With PBE, we obtain for FeTi (Pm-3m) a cell volume per atom of 12.9 A^3/atom. In experiments on it, the volume is 13.18 Å³/atom (diffraction).

With PBE, we obtain for ordered Mo0.5W0.5O3 (P4mm) (-1.6% biaxial strain parallel to (001)) a mean in-plane normal stress in the tension-positive convention of -5.562 GPa.

With PBE+D3(BJ), we obtain for CdI2-type hafnium disulfide (uniaxial strain ∥ [1-100]: +1%) an a of 3.624 Å, a length of lattice vector c of 5.746 Å, a mass per unit volume of 6.202 g/cm^3, a mean nearest-neighbor separation of 2.536 Å, a shortest Hf–neighbor distance in the first coordination shell of 2.536 Å and a longest center-to-vertex distance in the Hf coordination polyhedron of 2.544 Å. As measured, unstrained HfS2 (P-3m1) has a = 3.629 Å (single crystal, 290 K, single-crystal X-ray diffraction). As measured, unstrained HfS2 (hexagonal, P-3m1) has a density of 6.03 g/cm³ (theoretical density).

With LDA, we obtain for cesium calcium hydride (Pm-3m) (-1% biaxial strain parallel to (111)) a cell volume per atom of 17.6 A^3/atom.

With GFN1-xTB (tight binding), we obtain for ordered Si0.5Ge0.5 (P6_3mc) (-4.5% biaxial strain parallel to (0001)) (remark: without LO-TO splitting) a top zone-centre optical mode of 497 cm^-1. In experiments on Si0.5Ge0.5 (diamond-type random alloy, Fd-3m), the highest zone-centre phonon is 490 cm⁻¹ (film, 300 K, Raman scattering).

Calculations on Mg2ZnO3 (P-3m1) (+1.2% biaxial strain parallel to (0001)) with PBEsol yield a cell volume per atom of 9.6 A^3/atom.

Calculations on ordered Ta1.5Nb0.5O5 (Pm) (+3.6% biaxial strain parallel to (001)) with r2SCAN (remark: doubtful) yield a directional harmonic mean hole mass ⟨1/m_h*⟩⁻¹ of 5.143 m_0.

Calculations on CuHP2O6 (R32) with PBEsol yield a ΔH_f of -1.12 eV per atom.

With PBE, we obtain for 10H-zinc sulfide (-1.5% biaxial strain parallel to (10-10)) a calculated smallest valence-to-conduction band gap at the same k-point of 2.062 eV. In experiments on unstrained ZnS (β, zincblende, F-43m), the band gap is 3.84 eV.

Calculations on ordered Sn0.5Ge0.5O2 (Pnc2) with AM05 yield a ΔH_f of -1.54 eV per atom.

Calculations on Fe2Co2Pd3Ni (P2/m) with EAM (force field) (remark: without LO-TO splitting) yield a top zone-centre optical mode of 267 cm^-1.

Calculations on AgCuAl2 (P-6m2) (-0.5% biaxial strain parallel to (0001)) with PBEsol yield a calculated bandgap energy of 0.00 eV.

Calculations on Ni3Fe (R-3m) (+1% uniaxial strain along [11-20]) with EAM (force field) yield an energy relative to the unstrained structure of 0.559 meV/atom and a stress along the uniaxial loading direction (positive for tension) of 1.600 GPa.

With PBEsol, we obtain for Li3Ni3AgO8 (R-3m) (biaxially strained by +3% in the (0001) plane, cell otherwise fixed) a total magnetic moment per atom of 0.20 μ_B/atom.

Calculations on Ga2InBN4 (Pm) with PBEsol (remark: doubtful) yield a directional harmonic mean hole mass ⟨1/m_h*⟩⁻¹ of 0.456 m_0.

Calculations on cesium silver antimony chloride double perovskite with HSE06@PBE yield a calculated bandgap energy of 2.18 eV.

Calculations on aluminum arsenate (I-4) (lattice parameters set to AlPO4 values) with GW (G₀W₀@PBE) yield a calculated smallest valence-to-conduction band gap at the same k-point of 7.775 eV.

Calculations on InGaAl2N4 (Cm) (+2% biaxial strain parallel to (001)) with PBE yield an average electron effective mass of 0.17 m_0.

Calculations on La2MnVO6 (Fm-3m) with PET-OMat-S (machine-learned potential) (remark: not the ground state) yield a cell volume per atom of 12.5 A^3/atom.

Calculations on SnSi2O6 (C2) (ε = +3% along [100], all other strain components zero) with PBEsol yield a mean nearest-neighbor separation of 1.661 Å, a shortest O–neighbor distance in the first coordination shell of 1.622 Å and a longest center-to-vertex distance in the O coordination polyhedron of 1.637 Å.

With PBEsol, we obtain for cubic rubidium cadmium fluoride a cell volume per atom of 17.3 A^3/atom.

With PBE, we obtain for In2GaSb2As (Cm) a cell volume per atom of 31.9 A^3/atom.

Calculations on AgSbHf2O6 (R3) with TPSS (remark: doubtful) yield a directional harmonic mean hole mass ⟨1/m_h*⟩⁻¹ of 2.610 m_0.

With PET-OMat-S (machine-learned potential), we obtain for Cu4As2S (P4/mmm) a cell volume per atom of 17.1 A^3/atom.

Calculations on Cd4S3Se (Pm) with LDA yield a cell volume per atom of 24.4 A^3/atom.

Calculations on NbSi7C8 (P3m1) with PET-MAD-S 1.6 (machine-learned potential) yield a cell volume per atom of 10.8 A^3/atom.

Calculations on In2Ga3AlN6 (P3m1) with r2SCAN yield a cell volume per atom of 12.6 A^3/atom.

Calculations on a 2D sheet of cobalt chloride (+1% in-plane uniaxial strain perpendicular to the shortest lattice vector) with PBE yield an E_vac − E_CBM of 5.90 eV.

With PBE, we obtain for SbBO3 (P2_1/m) a cell volume per atom of 14.7 A^3/atom.

Calculations on MgCdW2O6 (Pmn2_1) (-3.6% biaxial strain parallel to (010)) with PBEsol (remark: doubtful) yield an energy relative to the unstrained structure of 25.95 meV/atom.

With PBE+D3(BJ), we obtain for ZrMoS4 (P-6m2) (uniaxial strain ∥ [0001]: +0.8%) an energy relative to the unstrained structure of 0.125 meV/atom and a stress along the uniaxial loading direction (positive for tension) of 0.424 GPa.

With WC, we obtain for a sheet of WMoS4 (remark: doubtful) a vacuum work function of 5.71 eV.